Simulation summary

We ran HSE06 on CdZn2Te3 in Cmc21, no. 36 and found that its computed energy band gap is 1.94 eV.

We ran r²SCAN on Al2ZnNiIr2Zr3 in Amm2, no. 38 and found that its computed energy band gap is 0.00 eV.

When NaTaOCl4 in C2 is calculated with HSE06+D3(BJ), the computed energy band gap is 4.07 eV.

When GaNaRb2I4 in P2/m, no. 10 (at 1 GPa) is calculated with HSE06, the computed energy band gap is 3.72 eV.

When NaCsPH in P3m1, no. 156 (at 1 GPa) is calculated with PBEsol, the computed energy band gap is 1.34 eV.

We ran HSE06 on Pb2AgLiI6 in R3, no. 146 and found that its computed energy band gap is 3.17 eV.

When Mg3CdO4 in Imm2 (on the lattice of Mg3ZnO4) is calculated with PBEsol, the computed energy band gap is 1.96 eV.

When Nb3VC2N2 in P3m1, no. 156 is calculated with HSE12+SOC, the computed energy band gap is 0.00 eV.

When AgBr in P42/mnm is calculated with HSEsol, the computed energy band gap is 2.24 eV. Experiment gives AgBr (Fm-3m) a band gap of 2.5 eV (powder, UV-vis diffuse reflectance).

We ran HSE06 on orthorhombic MgSiN2 in Pna21 and found that its computed energy band gap is 5.55 eV. Experimentally, it has a band gap of 5.6 eV (X-ray emission and absorption).

When VAgBeO4 in I-4, no. 82 is calculated with PBEsol+U, the computed energy band gap is 2.07 eV.

We ran r²SCAN on SnCd4Te5 in R3m, no. 160 (on the lattice of Cd4ZnTe5) and found that its computed energy band gap is 0.93 eV.

When Al2Pt5La in I4/mmm, no. 139 is calculated with LDA+U+SOC, the computed energy band gap is 0.00 eV.

When MoV2TiS6 in R3, no. 146 is calculated with TASK, the computed energy band gap is 0.00 eV.

When Ga5PSb4 in Cm, no. 8 is calculated with PBEsol (remark: doubtful: the gap is so narrow that the bands may be crossed or inverted), the computed energy band gap is 0.06 eV.

When TaNiSi in C2/m is calculated with HSE06, the computed energy band gap is 0.00 eV.

When Zn3SSeTe in Cm, no. 8 is calculated with LDA, the computed energy band gap is 0.87 eV.

We ran HSE06+D3 on AsAt3 in R-3, no. 148 and found that its computed energy band gap is 2.39 eV.

We ran optB88-vdW on ilmenite-type ZnSnO3 in R-3 (+2.4% uniaxial strain along [0001]) and found that its computed energy band gap is 1.34 eV. In experiments on unstrained ZnSnO3 (R-3), the band gap is 3.7 eV (powder, optical absorption).

When MgBa3C4N8 in R-3m, no. 166 is calculated with PBEsol, the computed energy band gap is 2.57 eV.

When La3Si2N3O4 in I-4m2, no. 119 is calculated with HISS+SOC, the computed energy band gap is 2.79 eV.

When AuCuGa2TeSe3 in Cm is calculated with r²SCAN, the computed energy band gap is 0.25 eV.

When molybdic oxide in P4/ncc, no. 130 is calculated with PBEsol, the computed energy band gap is 0.65 eV. Measurements on MoO3 (Pnma) find a band gap of 2.8 eV (powder, diffuse reflectance).

We ran rSCAN on Ag2BeSiS4 in I-4, no. 82 and found that its computed energy band gap is 2.66 eV.

We ran N12-SX on SnGeSe4 in C2/m, no. 12 (+1.5% biaxial strain in the (100) plane) and found that its computed energy band gap is 0.86 eV.

When Mg5Se2Te3 in I-4m2 is calculated with HSE06, the computed energy band gap is 3.05 eV.

We ran HISS+SOC on Bi2S2Se in C2/m, no. 12 and found that its computed energy band gap is 0.76 eV.

We ran PBEsol+DMFT on Cr10WRe in C2/m, no. 12 and found that its computed energy band gap is 0.00 eV.

When GaSc2YN4 in Cmmm, no. 65 (-2.4% biaxial strain in the (001) plane) is calculated with HSE06, the computed energy band gap is 1.36 eV.

When Hg8SeTe7 in P3m1, no. 156 is calculated with HSE06, the computed energy band gap is 0.00 eV.

When B19 IrMo in Pmma, no. 51 (-1% uniaxial strain along [001]) is calculated with HSE06, the computed energy band gap is 0.00 eV. In experiments on unstrained IrMo (Pmma), the band gap is 0 eV (a metal, no gap).

When Ag2CdSnS4 in I-42m is calculated with HSEsol, the computed energy band gap is 1.20 eV.